orthorhombic ZnSb by DFT-HSE06 -> lattice constant a 6.210 Å, lattice constant b 7.770 Å, lattice constant c 8.179 Å [observed: a = 6.162 Å (orthorhombic ZnSb, single crystal, 9 K, single-crystal XRD, on the paper's own axes)]
Rh2VSn [I4/mmm] by DFT-r2SCAN -> lattice constant a 4.113 Å, lattice constant c 7.202 Å [observed: a = 4.062, c = 7.291 Å (tetragonally distorted Heusler)]
Ni3Sn-type Sc₃In by vdW-DF2 -> lattice constant a 6.486 Å, lattice constant c 5.293 Å [observed: a = 6.421, c = 5.183 Å (diffraction)]
GdMnO3 [Pnma] by rev-vdW-DF2 -> lattice constant a 5.656 Å, lattice constant b 7.593 Å, lattice constant c 5.314 Å [observed: a = 5.318, b = 5.866, c = 7.431 Å (orthorhombic distorted perovskite (Pbnm), single crystal, Pbnm setting, on the paper's own axes)]
CoP₂ [P2₁/c, No. 14] by DFT-r2SCAN -> lattice constant a 5.516 Å, lattice constant b 5.522 Å, lattice constant c 5.583 Å, cell angle β 114.32 degrees [observed: a = 5.55, b = 5.54, c = 5.61 Å (powder, on the paper's own axes)]
Hg3Se2Br2 [C2/m] by SCAN -> lattice constant a 17.978 Å, lattice constant b 9.473 Å, lattice constant c 9.816 Å, cell angle β 90.53 degrees [observed: a = 17.529, b = 9.408, c = 9.775 Å (on the paper's own axes)]
cattierite (CoS₂) by DFT (LDA) -> lattice constant a 5.340 Å [observed: a = 5.535 Å (pyrite, powder XRD)]
magnetite (Fe₃O₄) [Fd3̄m, No. 227] by r2SCAN+rVV10 -> lattice constant a 8.332 Å [observed: a = 8.39 Å (spinel, 293 K)]
CeRu4Sb12 [Im-3] by r2SCANh -> lattice constant a 9.297 Å [observed: a = 9.266 Å (X-ray diffraction)]
LiOH [P4/nmm] by r2SCAN0 -> lattice constant a 3.486 Å, lattice constant c 4.306 Å [observed: a = 3.55, c = 4.33 Å (PH4I type (B10))]
Cs₄Ge(P₂Se₆)₂ [Pca2₁, No. 29] by DFT-r2SCAN -> lattice constant a 14.726 Å, lattice constant b 7.750 Å, lattice constant c 25.006 Å [observed: a = 14.327, b = 7.62, c = 24.63 Å (293 K, diffraction, on the paper's own axes)]
Sb5O7I [P21/c] by DFT-HSE06 -> lattice constant a 6.947 Å, lattice constant b 13.257 Å, lattice constant c 13.746 Å, cell angle β 121.49 degrees
Sr2SnS3F2 [Pnma] by optB88-vdW -> lattice constant a 5.959 Å, lattice constant b 19.004 Å, lattice constant c 5.944 Å [observed: a = 5.936, b = 18.842, c = 5.949 Å (diffraction, on the paper's own axes)]
ZrSnS₃ [Pnma, No. 62] by revPBE+D3 -> lattice constant a 8.974 Å, lattice constant b 3.689 Å, lattice constant c 13.489 Å [observed: a = 9.188, b = 3.717, c = 13.839 Å (diffraction, on the paper's own axes)]
Heusler Ni₂VGa by DFT-PBEsol -> lattice constant a 5.727 Å [observed: a = 5.806 Å (diffraction)]
layered LiVO₂ [R3̄m, No. 166] by SCAN -> lattice constant a 2.897 Å, lattice constant c 14.514 Å [observed: a = 2.83, c = 14.87 Å (298 K)]
orthorhombic Mo₂C by AM05 -> lattice constant a 4.699 Å, lattice constant b 5.998 Å, lattice constant c 5.168 Å [observed: a = 4.731 Å (powder XRD, on the paper's own axes)]
CsNbB₂O₆ [Pmn2₁, No. 31] by r2SCAN0 -> lattice constant a 7.534 Å, lattice constant b 3.974 Å, lattice constant c 9.720 Å [observed: a = 7.527, b = 3.988, c = 9.717 Å (diffraction, on the paper's own axes)]
Tl₆SI₄ [P4/mnc, No. 128] by optB88-vdW -> lattice constant a 9.261 Å, lattice constant c 9.711 Å [observed: a = 9.176, c = 9.588 Å (293 K, diffraction)]
Ba₂GdInSe₅ [Cmc2₁, No. 36] by r2SCAN+D4 -> lattice constant a 4.294 Å, lattice constant b 18.943 Å, lattice constant c 13.366 Å [observed: a = 4.269, b = 18.79, c = 13.269 Å (153 K, diffraction, on the paper's own axes)]
cubic Mg₂Sn by DFT-PBE -> lattice constant a 6.816 Å [observed: a = 6.763 Å (fluorite type)]
NaGe₃P₃ [Pmc2₁, No. 26] by DFT-HSE06 -> lattice constant a 3.625 Å, lattice constant b 8.460 Å, lattice constant c 10.445 Å [observed: a = 3.628, b = 8.407, c = 10.332 Å (93 K, diffraction, on the paper's own axes)]
Ni₄B₃ [Pnma, No. 62] by vdW-DF-cx -> lattice constant a 11.866 Å, lattice constant b 2.989 Å, lattice constant c 6.525 Å [observed: a = 11.954, b = 2.982, c = 6.568 Å (diffraction, on the paper's own axes)]
B1 LaSb by DFT-HSE06 -> lattice constant a 6.533 Å [observed: a = 6.499 Å (NaCl type, single crystal, 298 K)]